Calculated properties

We ran DFT (PBE) on GaTiLa₂S₆ (space group Fm3̄m, #225) and found that its formation energy per atom is -1.31 eV per atom. We ran revPBE on HfN (space group P-6m2) and found that its N(E) within ~0.2 eV of EF is 0.754 states/eV per atom and its ⟨vF⟩ is 3.453 10⁵ m/s. When ordered Sc₀.₅In₀.₅N (space group P4/mmm, #123) (uniaxially strained by -2% along [110]) is calculated with PW91, the average volume per atom is 12.2 A^3/atom. When tellurium (space group Pm3̄m, #221) is calculated with r2SCAN meta-GGA (remark: doubtful), the ΔE relative to C2/m is 7.41 meV per atom. We ran GLLB-SC on Al₄GaInP₆ (space group C222, #21) (uniaxially strained by +1.5% along [010]) and found that its hole effective mass (harmonic mean over directions) is 0.339 m_0. We ran DFT (PBE) on lanthanum yttrium oxide (space group P3m1, #156) and found that its average volume per atom is 15.2 A^3/atom. We ran SevenNet-l3i5 (machine-learned potential) on InScMgC (space group P6̄m2, #187) and found that its bulk elastic modulus is 53 GPa. We ran LDA (VWN) on SnPb₂Hg (space group Cm, #8) and found that its theoretical bandgap energy is 0.00 eV. We ran r2SCAN meta-GGA on ReMoSe₃Te (space group P3m1, #156) and found that its N(E) within ~0.2 eV of EF is 0.356 states/eV per atom, its spin polarization near the Fermi level is 69.75 % and its max. atomic spin moment ms is 0.847 Bohr magnetons. When TiZr₃Hf₂N₆ (space group P3m1, #156) is calculated with DFT (PBE), the N(E) within ~0.4 eV of EF is 0.328 states/eV per atom. We ran rev-vdW-DF2 on alpha-SnO (space group P4/nmm) (started as Cmce (form 2)) and found that its total energy referenced to form 1 of the Cmce (formerly Cmca) structure is -118.7 meV per atom. We ran DFT (PBEsol) on a sheet of SnTaTe₄ and found that its length of lattice vector a is 3.731 Å, its b-axis lattice constant is 7.300 Å, its average nearest-neighbor distance is 2.802 Å, its thickness d from the bottommost to the topmost atom is 3.475 Å, its shortest Sn–neighbor distance in the first coordination shell is 2.961 Å and its maximum first-shell bond length around tin is 3.004 Å. When body-centered tetragonal zinc oxide is calculated with DFT-LDA, the theoretical bandgap energy is 1.04 eV. In experiments on ZnO (P63mc), the band gap is 3.35 eV (300 K). We ran DFT (PBEsol) on Cu₄CdMnSi₂Se₈ (space group Pm, #6) and found that its average volume per atom is 21.5 A^3/atom. We ran DFT (PBE) on TiAl₂SrO₆ (space group P4/mmm, #123) and found that its formation energy per atom is -2.70 eV per atom. We ran PBE+D3 on LiCs₂SbCl₆ (space group I4/mmm, #139) and found that its average volume per atom is 30.3 A^3/atom. We ran SCAN on rock-salt MgSe (space group Fm-3m) and found that its hole effective mass (harmonic mean over directions) is 0.399 m_0. When 2H-silicon carbide (space group P6₃mc, #186) (initially wurtzite) is calculated with PET-OMAD-S (machine-learned potential), the average volume per atom is 10.4 A^3/atom. Experimentally, it has a volume of 10.34 Å³/atom (diffraction). When a sheet of BiSbTe₃ is calculated with DFT-LDA, the electron affinity is 3.87 eV. When c-boron nitride is calculated with DFT-LDA, the average volume per atom is 5.7 A^3/atom. As measured, BN (F-43m) has a volume of 5.91 Å³/atom (diffraction). When Ga₅InN₆ (space group R3, #146) (+0.8% (112̄0) biaxial strain) is calculated with GLLB-SC, the average electron effective mass is 0.14 m_0. When chromium tantalate (space group Cmmm, #65) is calculated with DFT (PBEsol), the magnetization M is 0.50 Bohr magnetons per atom. We ran optB88-vdW on Mn3SnN (space group P-4m2) and found that its average volume per atom is 12.4 A^3/atom. We ran HSE06+D4 on a sheet of bismuth telluride and found that its valence band maximum below the vacuum level is 5.82 eV.